Calculated properties

Ta$_{3}$TiSi$_{8}$ (C222, orthorhombic), under uniaxial strain of -2.4% in the [010] direction | r2SCAN meta-GGA | average DOS within approximately ±0.4 eV of the Fermi level: 0.270 states/eV per atom | total energy per atom referenced to zero strain: 9.135 meV atom⁻¹ | uniaxial stress σ (positive in tension): -8.956 GPa
Mo$_{2}$ZrVSe$_{8}$ (P$\bar{3}$m1, trigonal) | rVV10 | average DOS within approximately ±0.4 eV of the Fermi level: 0.572 states/eV per atom | degree of spin polarisation around E$_{F}$: 23.55 % | maximum spin magnetic moment on a single atom: 1.181 μB
Mo$_{5}$B$_{2}$Si (I4/mcm, tetragonal), at p = 5 GPa | AM05 | average DOS within approximately ±0.4 eV of the Fermi level: 0.601 states/eV per atom
TiRuO$_{4}$ (Pmn2$_{1}$, orthorhombic), under uniaxial strain of -2.25% in the [001] direction | DFT (PBEsol) (remark: doubtful) | average DOS within approximately ±0.4 eV of the Fermi level: 0.429 states/eV per atom | degree of spin polarisation around E$_{F}$: -4.60 %
TaCr$_{5}$N$_{6}$ (Cm, monoclinic), non-spin-polarized | r2SCAN meta-GGA | average DOS within approximately ±0.4 eV of the Fermi level: 0.676 states/eV per atom
Ta$_{2}$NbV$_{3}$N$_{6}$ (P$\bar{6}$, hexagonal), +2% biaxial strain parallel to (0001) | r2SCAN meta-GGA (remark: doubtful: the average over energy may be far from the value at the Fermi level itself, and can even change the other way) | average DOS within approximately ±0.4 eV of the Fermi level: 0.216 states/eV per atom
Sb$_{3}$Ga$_{3}$N$_{4}$As$_{2}$ (P3m1, trigonal) | DFT-LDA | average DOS within approximately ±0.4 eV of the Fermi level: 0.287 states/eV per atom
In (R$\bar{3}$m, rhombohedral) | TPSS | average DOS within approximately ±0.4 eV of the Fermi level: 0.421 states/eV per atom
YFe$_{3}$ (R$\bar{3}$m, rhombohedral) | r2SCAN+rVV10 | average DOS within approximately ±0.4 eV of the Fermi level: 0.743 states/eV per atom | degree of spin polarisation around E$_{F}$: -57.68 % | maximum spin magnetic moment on a single atom: 2.607 μB [experiment: ordered moment 1.77 μB (polycrystal, for Fe, 2 K, mean over Fe sites)]
ZnCoNiO$_{4}$ (Imma, orthorhombic) | DFT (PBEsol) | average DOS within approximately ±0.4 eV of the Fermi level: 0.382 states/eV per atom | degree of spin polarisation around E$_{F}$: 58.31 % | maximum spin magnetic moment on a single atom: 0.814 μB
HfTa3Nb2N6 (P3m1), on the lattice of HfZr3Nb2N6 | r2SCAN+SOC | average DOS within approximately ±0.4 eV of the Fermi level: 0.409 states/eV per atom
RuCo$_{2}$NiSi$_{8}$ (Cm, monoclinic), [010]–[001] shear strain: +1.5% | r2SCAN+rVV10 | average DOS within approximately ±0.4 eV of the Fermi level: 0.329 states/eV per atom